ZrSe2, sheet / r2SCAN / electron affinity 5.11 eV
SnO₂ (P6₂22) / r2SCAN / electron effective mass 0.36 m_e [measured: SnO2 (P42/mnm): electron mass = 0.3 m_e (density-of-states)]
HgPbO₃ (R32), under biaxial strain of -2% in the (0001) plane / PET-OMAD-S (machine-learned potential) / volume 14.4 Å³/atom
Hg2ClI (I4mm) / SevenNet-0+D3(BJ) (machine-learned potential) / formation energy -0.56 eV/atom
Ga2NP (Cm), +1.5% uniaxial strain along [001] / PBEsol / lattice constant a 12.92 Å / lattice constant b 3.502 Å / lattice constant c 6.172 Å / density 4.944 g/cm³ / mean distance to the nearest neighbour 2.077 Å / shortest distance from P to its first shell of neighbours 2.254 Å
tetrataenite (NiFe), initial space group P4/mmm / MACE-MPA-0 (machine-learned potential) / volume 11.4 Å³/atom [measured: volume = 11.49 Å³/atom (diffraction)]
In₆GeS (P6̄m2), under 1.5 GPa / PBE / lattice constant a 4.843 Å / lattice constant c 11.93 Å / density 5.439 g/cm³ / mean distance to the nearest neighbour 2.725 Å / shortest distance from Ge to its first shell of neighbours 2.750 Å / longest distance from Ge to its first shell of neighbours 2.796 Å
Cd₂Zn₅O₇ (R3m) / MACE-MPA-0 (machine-learned potential) / elastic constant C44 24.06 GPa / Poisson's ratio (Hill average) 0.372 / longitudinal speed of sound in a polycrystal 5.145 km/s / transverse speed of sound in a polycrystal 2.325 km/s / elastic Debye temperature 326.8 K
TiTaRuCo (P4mm) / SCAN (remark: doubtful: it includes the strain energy of another functional's geometry) / formation energy -0.55 eV/atom
GeSn₄ (R3̄m), under uniaxial strain of +2.4% in the [010] direction / LDA / volume 32.3 Å³/atom
WO3 (Pm-3m), -3% uniaxial strain along [001] / PBEsol (remark: doubtful) / electron effective mass 0.23 m_e [measured: unstrained WO3 (P21/c): electron mass = 0.9 m_e (298 K, approximate value)]
KCaZrTaO₆ (F4̄3m) / RPBE (remark: doubtful) / hole mass (harmonic mean over directions) 1.436 m_e
TiGeO4 (Cmmm), +1.6% biaxial strain in the (001) plane, other dimensions held / PBEsol / computed band gap 1.15 eV
In₂GaAlO₆ (Cm), under uniaxial strain of -3% in the [010] direction / HSE06@PBE / computed band gap 3.02 eV
hexagonal close-packed Pt / PBE / density of states within about 0.2 eV of the Fermi level 1.836 states/eV per atom
chalcopyrite MgSiAs₂ (I4̄2d) / MS2 / volume 23.4 Å³/atom